Computed values

Task: estimate the r²SCAN result for As₄BaCaCu₃Fe (Cmmm, no. 65).
Answer: formation enthalpy -0.62 eV per atom

Q: What does r²SCAN give for MgN₂W (P6̄m2, no. 187)?
A: The formation enthalpy is -0.95 eV per atom.

Task: estimate the r²SCAN+rVV10 result for AgAl₅S₈ (P4̄2m, no. 111).
Answer: formation enthalpy -1.13 eV per atom

Q: What does LDA give for Pd₂Ta (I4/mmm, no. 139)?
A: The formation enthalpy is -0.48 eV per atom.

Task: estimate the r²SCAN result for FeMn₂N₄V (P4/mmm, no. 123).
Answer: formation enthalpy -0.57 eV per atom

Task: estimate the r²SCAN result for LaPt4 (P6/mmm).
Answer: formation enthalpy -0.79 eV per atom

Task: estimate the r²SCAN result for STa₄ (P4/nmm, no. 129).
Answer: formation enthalpy -0.41 eV per atom

Task: estimate the r²SCAN+rVV10 result for AlBr₃La₃ (Pm3̄m, no. 221).
Answer: formation enthalpy -1.50 eV per atom

Q: What does r²SCAN give for AlNb₆Pb (P4/nmm, no. 129)?
A: The formation enthalpy is -0.04 eV per atom.

Task: estimate the r²SCAN result for Al₄CoNa (Pmma, no. 51).
Answer: formation enthalpy -0.15 eV per atom

Q: What does B3LYP give for Pt7IrO15F (P32)?
A: The formation enthalpy is -0.54 eV per atom.

Task: estimate the r²SCAN+rVV10 result for CsCl-type FRb.
Answer: formation enthalpy -2.89 eV per atom
As measured, FRb (Fm-3m) has a formation enthalpy of -558 kJ/mol (298 K, thermochemical tables).

Task: estimate the r²SCAN result for Ba₇Ir₂O₁₃ (P1̄, no. 2).
Answer: formation enthalpy -2.27 eV per atom

Task: estimate the r²SCAN+rVV10 result for ordered CdTe₀.₈Se₀.₂ (P3m1, no. 156).
Answer: formation enthalpy -0.55 eV per atom

Q: What does r²SCAN give for CdMgN₁₈Si₁₆Ti₃₆ (P6̄m2, no. 187)?
A: The formation enthalpy is -1.28 eV per atom.

Task: estimate the r²SCAN result for Ga₅O₁₂Sc₃ (Ia3̄d, no. 230).
Answer: formation enthalpy -2.70 eV per atom

Q: What does r²SCAN give for Bi₂Ni (P6₃/mmc, no. 194)?
A: The formation enthalpy is 0.10 eV per atom.

Q: What does GGA-PBEsol give for CO₂Sc₃ (C2/m, no. 12)?
A: The formation enthalpy is -2.42 eV per atom.

Task: estimate the r²SCAN result for Bi₈Ni₄Pb₄Rb (P2₁, no. 4).
Answer: formation enthalpy -0.06 eV per atom

Task: estimate the r²SCAN result for Hf₄O₁₁Pb₂ (P1̄, no. 2).
Answer: formation enthalpy -2.93 eV per atom

Q: What does r²SCAN+rVV10 give for NaSr2Zr4Zn12 (R3m)?
A: The formation enthalpy is -0.30 eV per atom.

Q: What does r²SCAN give for HgO₄₀Si₈Sr₂₃ (Pmm2, no. 25)?
A: The formation enthalpy is -3.14 eV per atom.

Task: estimate the r²SCAN result for Co₈Si (I4/mmm, no. 139).
Answer: formation enthalpy -0.05 eV per atom

Q: What does r²SCAN+rVV10 give for In₄Mg₂S₇Se (P1̄, no. 2)?
A: The formation enthalpy is -1.03 eV per atom.

Q: What does r²SCAN+rVV10 give for GaS₃Sr₂ (C2/m, no. 12)?
A: The formation enthalpy is -1.85 eV per atom.

Q: What does r²SCAN give for GaN₄Zr₄ (R3m, no. 160)?
A: The formation enthalpy is -1.62 eV per atom.

Q: What does r²SCAN+rVV10 give for SSeTe₂W₂ (P2₁/c, no. 14)?
A: The formation enthalpy is -0.41 eV per atom.

Q: What does r²SCAN give for Cd₂Cr₃IrSe₈ (P4₃32, no. 212)?
A: The formation enthalpy is -0.73 eV per atom.

Task: estimate the r²SCAN result for BaC₁₂S₆Ti₁₅ (P3̄1m, no. 162).
Answer: formation enthalpy -1.20 eV per atom

Task: estimate the r²SCAN result for AgCu₂Se₄Ta (P4̄2m, no. 111).
Answer: formation enthalpy -0.57 eV per atom

Task: estimate the GGA-PBEsol result for orthorhombic N₂SnZn (Pna2₁, no. 33).
Answer: formation enthalpy -0.05 eV per atom

Task: estimate the r²SCAN result for B5C2N5 (P2/c).
Answer: formation enthalpy -1.09 eV per atom